Experiment gives ZrFe2 (Fd-3m) a saturation moment per atom of 1.07 μB (C15). DFT-PBE predicts that MgCu2-type ZrFe2 has a magnetization M of 1.0 μB per atom.
In the lab, CoPd (Fm-3m) shows a saturation moment per atom of 1.16 μB (extrapolated to 0 K and infinite field, magnetic induction). RPBE gives CoPd in Pm-3m a magnetization M of 1.1 μB per atom.
DFT (LDA) predicts that CrCTe in Pmn2_1 (+1% (010) biaxial strain) has a magnetization M of 0.7 μB per atom.
DFT-r2SCAN gives Mn4GeS8 in F-43m a magnetization M of 1.0 μB per atom.
DFT-PBE predicts that Sr3FeWO7 in I4mm has a magnetization M of 0.3 μB per atom.
DFT-HSE06 predicts that MgCoO2 in Pmn2_1 (remark: not the ground state) has a magnetization M of 0.8 μB per atom.
Experiment gives EuGa4 (I4/mmm) a saturation moment per atom of 1.4 μB (BaAl4-type tetragonal, single crystal, in a saturating field, 2 K, isothermal magnetisation). DFT-PBE predicts that EuGa4 in I4/mmm has a magnetization M of 1.4 μB per atom.
DFT-PBE predicts that FeCoNi2 in Pmm2 (uniaxial strain ε = +1% along [001]) has a magnetization M of 1.4 μB per atom.
DFT-PBEsol gives KFeZr2O6 in Amm2 (remark: not the ground state) a magnetization M of 0.5 μB per atom.
DFT-HSE06 predicts that NiAs-type chromium(II) selenide (remark: not the ground state) has a magnetization M of 2.0 μB per atom.
r²SCAN+rVV10 predicts that PbGeMo2Te6 in R3 has a magnetization M of 0.4 μB per atom.
DFT-PBE predicts that WMoCo6 in P-6m2 (external pressure of 10 GPa) has a magnetization M of 0.2 μB per atom.
PBE+U gives pyrophanite (manganese titanate) (biaxially strained by -4.5% in the (0001) plane, cell otherwise fixed) a magnetization M of 0.0 μB per atom.
revTPSS gives perovskite yttrium chromite (remark: not the ground state) a magnetization M of 0.6 μB per atom.
DFT-PBE predicts that Mn3Fe3GaSi in R3m (uniaxial strain ε = +1.5% along [0001]) (remark: doubtful) has a magnetization M of 0.5 μB per atom.
DFT-PBE predicts that MnPtTe2 in P-3m1 has a magnetization M of 0.0 μB per atom.
In experiments on Co (Fm-3m), the saturation moment per atom is 1.74 μB (fcc, saturation magnetization). DFT-r2SCAN gives fcc cobalt a magnetization M of 1.9 μB per atom.
Experimentally, MgMn6Ge6 (P6/mmm) has a saturation moment per atom of 0.9385 μB (polycrystal, in a saturating field, 5 K, magnetisation at 9 T). DFT-PBE predicts that MgMn6Ge6 in P6/mmm has a magnetization M of 0.9 μB per atom.
DFT-PBEsol predicts that Mn4HgPb in P-6m2 (+1.2% biaxial strain in the (10-10) plane) has a magnetization M of 0.0 μB per atom.
r²SCAN+rVV10 gives RuSbBr6 in P-31m (same cell size and shape as RuIrBr6) a magnetization M of 0.1 μB per atom.
DFT-r2SCAN predicts that chromium antimonide (CrSb) in Pnma (external pressure of 10 GPa) has a magnetization M of 1.3 μB per atom.
In the lab, unstrained GdNi5 (P6/mmm) shows a saturation moment per atom of 1.13 μB. TPSS predicts that GdNi5 in P6/mmm (uniaxial strain ε = -1.5% along [11-20]) has a magnetization M of 1.4 μB per atom.
DFT-PBE predicts that Li2CrFeO4 in I-4m2 has a magnetization M of 0.9 μB per atom.
DFT-PBE gives CaMnBi2 in I-4m2 (uniaxial strain ε = +3% along [100]) a magnetization M of 0.0 μB per atom.
DFT-PBE predicts that Fe3NiB4 in Imm2 (+2.4% biaxial strain in the (010) plane) has a magnetization M of 0.5 μB per atom.
TPSS gives FeGeSi in Fmmm a magnetization M of 0.0 μB per atom.
DFT-PBEsol predicts that CrNBr in Cmmm (external pressure of 6 GPa) has a magnetization M of 0.6 μB per atom.
PBE+U gives GdAgGe2O6 in C2/c a magnetization M of 0.7 μB per atom.
DFT-r2SCAN gives vanadium disulfide (VS2) in Pa-3 a magnetization M of 1.0 μB per atom.
DFT (LDA) predicts that V6GaSn in Pm-3 (spins ferromagnetic) has a magnetization M of 0.0 μB per atom.
DFT-r2SCAN predicts that Li4V3Zn3O12 in F222 has a magnetization M of 0.0 μB per atom.
DFT-r2SCAN predicts that half-Heusler CePdBi has a magnetization M of 0.3 μB per atom.